We ran r²SCAN+rVV10 on CrB2O3F2 [C2/m] and found that its V/N is 9.5 Å³/atom. When Rb2CoI4 [P21/m] is calculated with r²SCAN+rVV10, the magnetization M is 0.00 μ_B/atom. We ran DFT-r2SCAN on the strontium protactinium oxide SrPa2O6 [I4/mmm] and found that its magnetization M is 0.00 μ_B/atom. When Tl3CrBr3Cl2 [C2/c] is calculated with r²SCAN+U+rVV10, the magnetization M is 0.00 μ_B/atom. When SiO(SO4) [C2/c] is calculated with DFT-PBE, the magnetization M is 0.00 μ_B/atom. We ran r²SCAN+rVV10 on Ca2Eu2Sb2O [I4/mmm] and found that its bulk modulus K is 53 GPa. We ran DFT-HSE06 on Cs2PtI4 [P4/mmm] and found that its calculated direct gap E_g^dir is 2.60 eV. When the manganese technetium oxide MnTcO3 [R32] is calculated with r²SCAN+U fit to orders, Monte Carlo, the Néel temperature from energy mapping is 435 K. We ran r²SCAN+D4 on Hg5Al2Br8 [P-1] and found that its enthalpy of formation is -0.83 eV per atom. When SiS2-type BeCl2 is calculated with r²SCAN+rVV10, the magnetization M is 0.00 μ_B/atom. We ran r²SCAN+rVV10 on CsAlTi2O6 [C2/m] and found that its bulk modulus K is 87 GPa. When the Ta-Mn-Al compound Ta3Mn8Al5 [I4/mmm] (double counting: following, kelvin: 600) is calculated with PBEsol+DMFT at 600 K, the minimum of the magnetic-ion character at the VBM and at the CBM (DMFT, 0 if gapless or if the gap is set by a wide band) is 0.0 %. When CuAu-type NaBi is calculated with DFT-r2SCAN, the V/N is 28.2 Å³/atom. When the lithium copper zirconium selenide LiCu3ZrSe4 [P-43m] is calculated with r²SCAN+rVV10, the V/N is 21.4 Å³/atom. When the barium strontium thorium oxide BaSrThO4 [Pmc2_1] is calculated with DFT-HSE06, the calculated electronic band gap is 4.69 eV. We ran DFT-PBE on ZrVF6 [Fm-3m] and found that its largest atom-resolved magnetic moment is 2.15 μ_B, its volume magnetization μ_0M is 0.00 T and its energy advantage of parallel spin alignment over the best alternative arrangement is -12 meV per magnetic atom. We ran DFT-r2SCAN on the calcium gadolinium titanium nitride CaGdTi3N5 [R3m] and found that its shear modulus is 154 GPa and its Young's modulus is 373 GPa. In the lab, FePO4 (P3121) shows a volume of 13.73 Å³/atom (diffraction). When FePO4 [Cc] is calculated with r²SCAN+U, the V/N is 16.6 Å³/atom. When the zirconium titanium nitride ZrTi3N5 [Cm] is calculated with DFT-r2SCAN, the calculated density is 4.84 g/cm3, the E_coh per atom is 6.55 eV per atom and the DOS at E_F is 0.318 per eV per atom. When Mg2ZnWO6 [R3] is calculated with DFT-HSE06, the enthalpy of formation is -2.29 eV per atom. When the calcium iron oxide Ca7Fe2O10 [R-3m] is calculated with r²SCAN+U, the largest atom-resolved magnetic moment is 3.70 μ_B, the volume magnetization μ_0M is 0.00 T and the energy advantage of parallel spin alignment over the best alternative arrangement is -121 meV per magnetic atom. We ran DFT-r2SCAN on the strontium cobalt nitride SrCoN [Cmcm] and found that its calculated density is 4.74 g/cm3, its energy relative to the most stable decomposition products is 23 meV/atom, its E_coh per atom is 4.33 eV per atom and its DOS at E_F is 0.23 per eV per atom. When YB3O6 [P21] is calculated with DFT-r2SCAN, the shear modulus is 91 GPa and the Young's modulus is 228 GPa. We ran r²SCAN+rVV10 on the lithium praseodymium antimonide Li2PrSb2 [P4/nmm] (remark: 4f moments left out) and found that its magnetization M is 0.00 μ_B/atom. We ran DFT-r2SCAN on the thallium silver oxide TlAg3O3 [R-3c] and found that its V/N is 16.6 Å³/atom. When TlFeSbBr6 [P-1] is calculated with r²SCAN+rVV10, the calculated density is 4.98 g/cm3, the energy relative to the most stable decomposition products is 33 meV/atom and the E_coh per atom is 2.83 eV per atom. We ran r²SCAN+rVV10 on MnSn2Te2I2 [R-3m] and found that its V/N is 33.1 Å³/atom. When the rubidium iron hafnium fluoride RbFeHfF7 [Amm2] is calculated with DFT-r2SCAN, the magnetization M is 0.00 μ_B/atom. We ran r²SCAN+U on CoCrO(PO4) [C2/c] and found that its magnetization M is 0.00 μ_B/atom. When NaMnGe [P4/nmm] is calculated with DFT-r2SCAN, the largest atom-resolved magnetic moment is 3.91 μ_B, the volume magnetization μ_0M is 0.70 T, the magnitude of the spin polarisation P at the Fermi energy is 14 % and the energy advantage of parallel spin alignment over the best alternative arrangement is 14 meV per magnetic atom. We ran r²SCAN+U+rVV10 on Mn4AsCl5 [P-1] and found that its enthalpy of formation is -1.22 eV per atom. We ran DFT-r2SCAN on the lithium nickel nitride Li5NiN3 [Cm] and found that its magnetization M is 0.00 μ_B/atom.